Computed values

MACE-MPA-0 (machine-learned potential) predicts that tetragonal Bi2RuNiO6 (space group P4/mmm, #123) has a volume per atom of 12.3 Å^3/atom. GGA-PBEsol gives hexagonal Cs2Zn2SbP (space group P-6m2, #187) a volume per atom of 31.6 Å^3/atom. r²SCAN gives monoclinic Hg3BiI3 (space group Pm, #6) a volume per atom of 40.9 Å^3/atom. rVV10 gives hexagonal Y3CoAl3Si2 (space group P-62m, #189) a volume per atom of 19.0 Å^3/atom. SevenNet-l3i5+D3(BJ) (machine-learned potential) predicts that Ca2NbN3 (space group C2/c) (-1% biaxial strain in the (010) plane) has a volume per atom of 15.3 Å^3/atom. rev-vdW-DF2 gives W2S3Se (space group Cm) (-1.2% biaxial strain in the (100) plane) a volume per atom of 18.4 Å^3/atom. Measurements on unstrained Sr (Fm-3m) find a volume of 56.32 Å³/atom (diffraction). optB88-vdW gives Sr (space group Im-3m) (-0.75% biaxial strain in the (111) plane) a volume per atom of 50.8 Å^3/atom. PET-MAD-S 1.6 (machine-learned potential) gives Fr9Bi2Sb (space group Immm) (remark: doubtful: it relaxed to a cell whose proportions differ from the given one's by over 8%) a volume per atom of 59.5 Å^3/atom.